PET-OMAD-S (machine-learned potential) gives SnCuNb (space group No. 194) an atomic volume of 16.6 Å³/atom.

DFT-PBEsol predicts that Rh$_2$ScCa (space group No. 123) (remark: doubtful) has an electronic DOS in a window of about ±0.2 eV centered on the Fermi energy of 0.402 states/eV per atom and an average Fermi velocity of 6.276 10⁵ m/s.

DFT-PBEsol gives Hg$_2$CuBS$_4$ (space group No. 82) (-0.75% uniaxial strain along [100]) a strain energy of 0.185 meV per atom and a uniaxial stress (tension positive) of -0.420 GPa.

DFT-PBEsol predicts that Ni$_2$Ru$_2$Mo (space group No. 107) (+4.5% shear strain between [001] and [110]) has a calculated electronic band gap of 0.00 eV.

DFT-HSE06 gives CdLi$_2$SiSe$_4$ (space group No. 121) a formation energy of -0.95 eV per atom.

r²SCAN+rVV10 gives VMoSe2Te2 (space group P-6m2) a Voigt–Reuss–Hill shear modulus of 25.37 GPa, a VRH Young's modulus of 63.05 GPa, a C11 of 126.7 GPa, a C12 of 43.33 GPa, a C13 of 10.43 GPa and a C33 of 45.15 GPa.

DFT-r2SCAN predicts that Ni$_2$TaHf$_3$ (space group No. 42) has an atomic volume of 17.0 Å³/atom.

Measurements on unstrained LuPO4 (I41/amd) find a highest zone-centre phonon of 1069 cm⁻¹ (single crystal, polarized micro-Raman at room temperature). DFT-PBEsol predicts that zircon-type LuPO4 (space group I41/amd) (+3% uniaxial strain along [001]) (remark: without LO-TO splitting) has a top zone-centre optical mode of 1032 cm⁻¹.

DFT-HSE06 gives In$_3$AlP$_2$AsSb (space group No. 1) (+2% uniaxial strain along [010]) a longest As–X distance (X = first-shell neighbor) of 2.683 Å and a strain averaged over the two transverse directions of -0.661 %.

DFT-HSE06 predicts that W$_2$TaB$_6$ (space group No. 166) has an atomic volume of 8.8 Å³/atom.

DFT-r2SCAN gives CdGa4Sb4Se (space group R3m) a frequency of the lowest Γ-point optical mode (negative values denote imaginary frequencies) of 30.42 cm⁻¹, a direction-averaged lattice contribution to the thermal conductivity at 300 K of 11.21 W/mK, a κ$_L$ (⊥ c, 300 K) of 13.02 W/mK and a lattice thermal conductivity (κ$_{xx}$ + κ$_{yy}$ + κ$_{zz}$)/3 at 300 K with one isotope per element of 11.44 W/mK.

DFT-r2SCAN gives InZn$_2$AgSe$_4$ (space group No. 121) an atomic volume of 25.3 Å³/atom.

SCAN gives Rh$_4$ZrHfMg$_2$ (space group No. 123) an electronic DOS in a window of about ±0.2 eV centered on the Fermi energy of 0.221 states/eV per atom.

In the lab, MoIr (Pmma) shows a volume of 14.64 Å³/atom (diffraction). DFT-HSE06 gives MoIr (space group P4/mmm) an atomic volume of 14.5 Å³/atom.

DFT-PBEsol gives PtAu2 (space group C2/m) (-1.2% uniaxial strain along [100]) a frequency of the lowest Γ-point optical mode (negative values denote imaginary frequencies) of 78.93 cm⁻¹.

optB86b-vdW gives IrMoV$_2$ (space group No. 225) (remark: without LO-TO splitting) a top zone-centre optical mode of 223 cm⁻¹.